Computed values

- rhombohedral Bi2Sb2Se3Te3 (R3m), under biaxial strain of -1% in the (0001) plane: MACE-MPA-0+D3(BJ) (machine-learned potential) mean atomic volume 29.9 Å3/atom
- cubic perovskite LaScO3 (Pm-3m): PBE mean atomic volume 13.5 Å3/atom [observed: LaScO3 (Pnma): volume = 13.31 Å³/atom (diffraction)]
- trigonal In4ScBAs5N (P3m1): PET-OMat-S (machine-learned potential) mean atomic volume 25.0 Å3/atom
- SrTiO3 (R3m): r2SCAN mean atomic volume 12.0 Å3/atom [observed: SrTiO3 (Pm-3m): volume = 11.91 Å³/atom (diffraction)]
- orthorhombic Na2Ta2P3Cl3 (Amm2): PBE mean atomic volume 20.8 Å3/atom
- monoclinic ordered Sc0.5Al0.5N (C2): PET-OMAD-S (machine-learned potential) mean atomic volume 9.8 Å3/atom
- AlGaO3 (R-3), +1.5% biaxial strain in the (0001) plane: PBEsol mean atomic volume 9.3 Å3/atom
- CdSn4S5 (I4/mmm): PBE mean atomic volume 25.0 Å3/atom
- hexagonal HfMoN2 (P-6m2), under biaxial strain of +1% in the (0001) plane: PBE mean atomic volume 11.0 Å3/atom
- TiWAl2 (Pmmm): PBE mean atomic volume 15.7 Å3/atom
- orthorhombic ZrVW (Imma): PBE mean atomic volume 17.6 Å3/atom
- orthorhombic ZrNbSiGe (Pmm2): r2SCAN mean atomic volume 17.4 Å3/atom